## Cu1 Mg1 O2 (P3m1, trigonal)
CHGNet 0.3.0 (machine-learned potential) results
lowest Γ-point phonon frequency excluding acoustic modes (imaginary reported as negative): 68.12 cm^-1

## As1 Cl1 Ti1 (P3m1, trigonal), under biaxial strain of +3% in the (0001) plane
optB88-vdW results
lowest Γ-point phonon frequency excluding acoustic modes (imaginary reported as negative): 112.9 cm^-1

## F2 Pb1 S2 Zr1 (P4mm, tetragonal)
SevenNet-0 (machine-learned potential) results
lowest Γ-point phonon frequency excluding acoustic modes (imaginary reported as negative): 31.81 cm^-1

## CsTlIBr (P4/mmm)
GGA-PBE results
lowest Γ-point phonon frequency excluding acoustic modes (imaginary reported as negative): -42.89 cm^-1
relative permittivity εr (electronic contribution, averaged over directions): 3.525

## B2 NiAl (Pm-3m), +1% uniaxial strain along [111]
GGA-PBEsol results
lowest Γ-point phonon frequency excluding acoustic modes (imaginary reported as negative): 288.9 cm^-1

## PbSi7C8 (P3m1)
DFT-LDA results
lowest Γ-point phonon frequency excluding acoustic modes (imaginary reported as negative): 60.12 cm^-1

## La1 Lu1 O3 (P3m1, trigonal)
SevenNet-l3i5+D3(BJ) (machine-learned potential) results
lowest Γ-point phonon frequency excluding acoustic modes (imaginary reported as negative): 93.35 cm^-1

## Co1 Fe2 Ni4 Pd1 (Pmmm, orthorhombic)
EAM (force field) results
lowest Γ-point phonon frequency excluding acoustic modes (imaginary reported as negative): 123.3 cm^-1

## MnFe (P-6m2)
DFT-LDA results
lowest Γ-point phonon frequency excluding acoustic modes (imaginary reported as negative): 220.3 cm^-1

## Ge5 Si1 (I-4m2, tetragonal), at a pressure of 3 GPa
DFT-LDA results
lowest Γ-point phonon frequency excluding acoustic modes (imaginary reported as negative): 74.97 cm^-1

## WTeCrMoS12 (P4)
PET-OMAD-S (machine-learned potential) results
lowest Γ-point phonon frequency excluding acoustic modes (imaginary reported as negative): -52.75 cm^-1

## In2 S1 Se1 (R3m, rhombohedral), under uniaxial strain of +1.5% in the [0001] direction, other dimensions fixed
PBE+D3(BJ) results
lowest Γ-point phonon frequency excluding acoustic modes (imaginary reported as negative): 40.81 cm^-1

## Mg1 Mn1 O2 (P3m1, trigonal)
PET-OMat-S (machine-learned potential) results
remark: not the ground state
lowest Γ-point phonon frequency excluding acoustic modes (imaginary reported as negative): 132.1 cm^-1

## Al2 Ni1 Ti1 (I4/mmm, tetragonal), +4.5% uniaxial deformation along [001]
MACE-MPA-0 (machine-learned potential) results
lowest Γ-point phonon frequency excluding acoustic modes (imaginary reported as negative): 139.1 cm^-1

## rutile MnF2 (P42/mnm), +2.4% biaxial strain in the (001) plane
GGA-PBEsol results
remark: not the ground state; doubtful
lowest Γ-point phonon frequency excluding acoustic modes (imaginary reported as negative): 71.06 cm^-1

## Sb1 Sc1 Se2 Te1, two-dimensional structure
DFT-LDA results
lowest Γ-point phonon frequency excluding acoustic modes (imaginary reported as negative): 53.04 cm^-1

## Ge1 Hf1 Mg2 O6 (R3, rhombohedral)
GGA-PBE results
remark: doubtful
lowest Γ-point phonon frequency excluding acoustic modes (imaginary reported as negative): 147.1 cm^-1

## rock-salt HfC (Fm-3m, cubic), +1% uniaxial deformation along [001]
GGA-PBE results
lowest Γ-point phonon frequency excluding acoustic modes (imaginary reported as negative): 397.2 cm^-1

## Al1 N2 Sc1 (P4/mmm, tetragonal)
GGA-PBEsol results
lowest Γ-point phonon frequency excluding acoustic modes (imaginary reported as negative): 190.2 cm^-1

## Ga1 N7 Sc3 Y3 (R3m, rhombohedral)
PET-OMat-S (machine-learned potential) results
lowest Γ-point phonon frequency excluding acoustic modes (imaginary reported as negative): 59.27 cm^-1

## YIn4N5 (C2/m)
r2SCAN meta-GGA results
lowest Γ-point phonon frequency excluding acoustic modes (imaginary reported as negative): 114.5 cm^-1

## C6 Hf2 Mo1 Ta3 (Cm, monoclinic)
MACE-MPA-0 (machine-learned potential) results
lowest Γ-point phonon frequency excluding acoustic modes (imaginary reported as negative): 66.94 cm^-1

## Al2 O3 (R3m, rhombohedral), under uniaxial strain of +2.4% in the [0001] direction, other dimensions fixed
GGA-PBE results
lowest Γ-point phonon frequency excluding acoustic modes (imaginary reported as negative): 193.0 cm^-1
relative permittivity εr (electronic contribution, averaged over directions): 3.303
directionally averaged long-wavelength refractive index: 1.817
birefringence n∥ − n⊥ relative to the optic axis: -0.022
experiment: unstrained Al2 O3 (amorphous): electronic permittivity 3.2; unstrained Al2 O3 (phase not stated): refractive index 1.76 (at 500 nm, bulk); unstrained Al2 O3 (sapphire, R-3c): size of the birefringence 0.008 (single crystal, at 1053 nm)

## Cd1 Hg2 Te5 Zn2 (Imm2, orthorhombic), +0.75% uniaxial deformation along [100]
Stillinger-Weber (force field) results
lowest Γ-point phonon frequency excluding acoustic modes (imaginary reported as negative): 33.25 cm^-1

## Ti4Al2CO (P-3m1)
MACE-MPA-0 (machine-learned potential) results
lowest Γ-point phonon frequency excluding acoustic modes (imaginary reported as negative): 100.2 cm^-1

## Ti4Co5Pt (P4/mmm)
SevenNet-l3i5 (machine-learned potential) results
lowest Γ-point phonon frequency excluding acoustic modes (imaginary reported as negative): 46.09 cm^-1

## Al3 As1 P2 (P3m1, trigonal), lattice fixed to that of Ga3P2As
r2SCAN meta-GGA results
lowest Γ-point phonon frequency excluding acoustic modes (imaginary reported as negative): 82.80 cm^-1

## K2VNbO6 (P4/mmm)
SevenNet-0 (machine-learned potential) results
lowest Γ-point phonon frequency excluding acoustic modes (imaginary reported as negative): -495.4 cm^-1

## L10 NiCu
r2SCAN meta-GGA results
lowest Γ-point phonon frequency excluding acoustic modes (imaginary reported as negative): 197.5 cm^-1

## 2H-CuAlO2
PET-MAD-S 1.6 (machine-learned potential) results
lowest Γ-point phonon frequency excluding acoustic modes (imaginary reported as negative): 84.34 cm^-1

## Ni1 Pd3 Pt4 Si8 (Pm, monoclinic)
MACE-MPA-0 (machine-learned potential) results
lowest Γ-point phonon frequency excluding acoustic modes (imaginary reported as negative): 47.77 cm^-1

## Mg1 O1, under biaxial strain of -2.4% in the (111) plane
GGA-PBE results
lowest Γ-point phonon frequency excluding acoustic modes (imaginary reported as negative): 408.0 cm^-1
relative permittivity εr (electronic contribution, averaged over directions): 3.116
directionally averaged long-wavelength refractive index: 1.765
birefringence n∥ − n⊥ relative to the optic axis: 0.014
experiment: unstrained Mg1 O1 (Fm-3m): refractive index 1.74 (at 589 nm); unstrained Mg1 O1 (rocksalt, Fm-3m): electronic permittivity 2.95 (single crystal, 295 K, infrared reflectance)